DFT results

compound & symmetry & case & method & remark & formation enthalpy [eV atom⁻¹] & experiment \\
\hline
Sc3Bi2Te & P-3m1 & - & r²SCAN & - & -1.01 & - \\
Ti2Ge & I4/mcm, tetragonal & - & r2SCAN-L & doubtful: it includes the strain energy of another functional's geometry & -0.54 & - \\
cubic CaGeO3 perovskite & Pm-3m, cubic & - & HSE06 & - & -2.26 & CaGeO3 (P-1): formation enthalpy = -1280 kJ/mol (298 K, thermochemical tables) \\
ordered Cs2.5K0.5Sb0.5As0.5 & P3m1, trigonal & 2/2 superlattice & TM & doubtful: it includes the strain energy of another functional's geometry & -0.36 & - \\
ZrGeO4 & Cmmm, orthorhombic & - & MACE-MPA-0 (machine-learned potential) & - & -2.56 & - \\
Pt3Pd3Ta2Mg4 & Pmma, orthorhombic & 2/2 superlattice & r²SCAN & - & -0.69 & - \\
BiAg2Sb & Pmma, orthorhombic & 1/1 superlattice & r²SCAN & - & 0.12 & - \\
In2Pt & Fm-3m, cubic & - & r²SCAN & - & -0.61 & - \\
Co2MoCrTi4 & P4/mmm, tetragonal & 1/1 superlattice & HSE06 & doubtful: it includes the strain energy of another functional's geometry & -0.18 & - \\
CdCsBr3 & P6_3/mmc, hexagonal & - & r2SCAN+rVV10 & - & -1.69 & formation enthalpy = -743 kJ/mol (powder, 298.1 K, solution calorimetry) \\
D022 Pd3V & - & - & r²SCAN & - & -0.27 & - \\
Mg2BaSb2 & I4/mmm, tetragonal & - & LDA & doubtful: it includes the strain energy of another functional's geometry & -0.80 & - \\
MgSrBa2S4 & P2/m, monoclinic & - & r²SCAN & - & -2.12 & - \\
BaSrCoGe & Pm & 1 + 1 superlattice & optB88-vdW & doubtful: it includes the strain energy of another functional's geometry & -0.28 & - \\
SnGaCr2V2C2 & P-3m1, trigonal & 2/2 superlattice & r²SCAN & doubtful & -0.24 & - \\
CrRh5 & P4/mmm & - & SevenNet-0 (machine-learned potential) & - & -0.01 & - \\
NbRu & P4/mmm & - & SevenNet-l3i5 (machine-learned potential) & - & -0.18 & - \\
ordered CuSi0.5Ge0.5AsTe & R3m, rhombohedral & 2/2 superlattice & HSE06 & doubtful: it includes the strain energy of another functional's geometry & -0.07 & - \\
BiIn2Au2 & P3m1, trigonal & - & PBEsol & - & -0.02 & - \\
MoSi2-type Au2Al & I4/mmm & - & r2SCAN+SOC & - & -0.33 & Au2Al (γ): formation enthalpy = -104.7 kJ/mol \\
Sc2Ru & P4/mmm & - & PBEsol & - & -0.37 & - \\
YCu3As2 & P-3m1 & - & WC & doubtful: it includes the strain energy of another functional's geometry & -0.50 & - \\
ordered Ba0.5Sr0.5Pb2 & P2/m, monoclinic & 1/1 superlattice & MS2 & doubtful: it includes the strain energy of another functional's geometry & -0.47 & - \\
Y4GePTe2 & Cmmm, orthorhombic & - & r²SCAN & - & -1.50 & - \\